Simulation summary

## Ge3P4 in #159
PBEsol0 results
calculated smallest direct gap: 1.399 eV

## BiTe in P-3m1, -1% biaxial strain in the (0001) plane
GFN1-xTB (tight binding) results
volume: 30.7 Å³ per atom
experiment: unstrained BiTe (P-3m1): volume 33.89 Å³/atom (diffraction)

## wurtzite AlSb in P63mc, +0.5% biaxial strain in the (11-20) plane
DFT (PBEsol) results
lattice constant a: 4.361 Å
lattice constant c: 7.196 Å
density: 4.184 g/cm³
mean distance to the nearest neighbour: 2.671 Å
shortest distance from Sb to its first shell of neighbours: 2.671 Å
longest distance from Sb to its first shell of neighbours: 2.687 Å
experiment: unstrained AlSb (F-43m): density 4.26 g/cm³ (300 K)

## Pb3Se2Te in #164, -1.5% (0001) biaxial strain
PW91 results
remark: without LO-TO splitting
highest zone-center phonon frequency: 143 cm⁻¹

## MoZn3 intermetallic in #221, in the TiZn3 lattice
DFT (PBE) results
Poisson's ratio (Hill average): 0.252
longitudinal speed of sound in a polycrystal: 4.960 km/s
transverse speed of sound in a polycrystal: 2.858 km/s
elastic Debye temperature: 382.4 K

## potassium lithium niobium oxide (KLiNb2O6) in #155
DFT (PBE) results
calculated band gap: 1.89 eV

## CSi in #166
GFN1-xTB (tight binding) results
bulk modulus: 197 GPa
experiment: CSi (β (cubic), F-43m): bulk modulus 224 GPa

## rubidium sodium vanadium fluoride (Rb2NaV3F12) in #166
PBE+U results
largest spin moment on one atom: 1.900 μB

## Al3As2Sb in I-4m2
DFT (PBE) results
remark: without LO-TO splitting
highest zone-center phonon frequency: 359 cm⁻¹

## PtSe2Te2Zr, isolated sheet
SCAN results
remark: doubtful
ionization potential: 4.96 eV

## NaGdGa6 in P4/mmm
DFT (PBE) results
lattice constant a: 4.296 Å
lattice constant c: 8.591 Å
density: 6.269 g/cm³
mean distance to the nearest neighbour: 3.012 Å
shortest distance from Ga to its first shell of neighbours: 3.004 Å
longest distance from Ga to its first shell of neighbours: 3.072 Å

## IrCo3Si4 in R3, -2% biaxial strain in the (0001) plane
DFT (PBE) results
remark: without LO-TO splitting
highest zone-center phonon frequency: 429 cm⁻¹

## tantalum niobium carbide (TaNbC2) in #166, ε_[11-20] = +2%, uniaxial
DFT (PBE) results
density of states within about 0.2 eV of the Fermi level: 0.344 states/eV per atom
mean Fermi velocity: 7.400 10⁵ m/s
energy relative to the unstrained cell: 7.010 meV/atom
uniaxial stress, positive in tension: 9.764 GPa

## BN in #187, -0.8% (0001) biaxial strain
rev-vdW-DF2 results
strain normal to the (0001) plane: -0.047 %

## MoNbS3Se, isolated sheet, uniaxial strain εxx = +1.5%, x ∥ shortest lattice vector
DFT (PBE) results
calculated band gap: 0.00 eV

## indium gold sulfide (InAuS3) in #15, +1.2% (100) biaxial strain
DFT (PBE) results
lattice constant a: 5.387 Å
lattice constant b: 12.26 Å
lattice constant c: 7.501 Å
density: 5.799 g/cm³
mean distance to the nearest neighbour: 2.425 Å
shortest distance from In to its first shell of neighbours: 2.584 Å